As measured, unstrained Ni2SiO4 (Fd-3m) has a volume of 9.30 Å³/atom (293 K, diffraction). At the DFT-r2SCAN level, Ni₂SiO₄ (nickel orthosilicate) [Fd3̄m] (biaxial ε_∥ = +1.5%, (111) plane) shows a volume of 9 Å³ per atom. At the DFT-r2SCAN level, BaCuO₂ (barium cuprate) [Cmmm] shows a volume of 15 Å³ per atom. At the MACE-MPA-0 (machine-learned potential) level, Cd₂OSe [P3m1] (at 1 GPa) shows a volume of 22 Å³ per atom. At the BEEF-vdW level, MgSnTe2 [R-3m] shows a volume of 31 Å³ per atom. At the DFT (LDA) level, TaWRu4Pt2 [I4/mmm] shows a volume of 14 Å³ per atom. As measured, Zn3Ru (I4/mmm) has a volume of 13.80 Å³/atom (293 K, diffraction). At the SOGGA level, Zn3Ru [P63/mmc] shows a volume of 13 Å³ per atom. At the DFT-PBEsol level, In₅PAs₂Sb₂ [R3m] shows a volume of 30 Å³ per atom. At the DFT (LDA) level, chalcopyrite cadmium tin arsenide (biaxial ε_∥ = -1.5%, (100) plane) shows a volume of 27 Å³ per atom. At the DFT-r2SCAN level, In₂AlP₂As [Cm] (at 0.5 GPa) shows a volume of 25 Å³ per atom. According to DFT-HSE06, MgTlBiCl₆ [P312] (biaxial ε_∥ = +1.2%, (112̄0) plane) has a volume of 33 Å³ per atom. At the DFT-PBEsol level, Be₂Zn₂SeS₃ [C2] shows a volume of 17 Å³ per atom. According to SevenNet-l3i5 (machine-learned potential), InAl3As4 [Pmm2] has a volume of 25 Å³ per atom. According to PBEsol+D3(BJ), GaPSiTe [P3m1] (remark: doubtful: it relaxed to a cell whose proportions differ from the given one's by over 8%) has a volume of 22 Å³ per atom. As measured, BaCuF4 (Cmc21) has a volume of 14.46 Å³/atom (diffraction). According to WC, BaCuF₄ [P4/mbm] has a volume of 16 Å³ per atom. According to DFT-HSE06, CoPt₃O₆ [Cmmm] (at 2 GPa) (remark: not the ground state) has a volume of 11 Å³ per atom. According to EAM (force field), TaW₃ [Immm] has a volume of 16 Å³ per atom.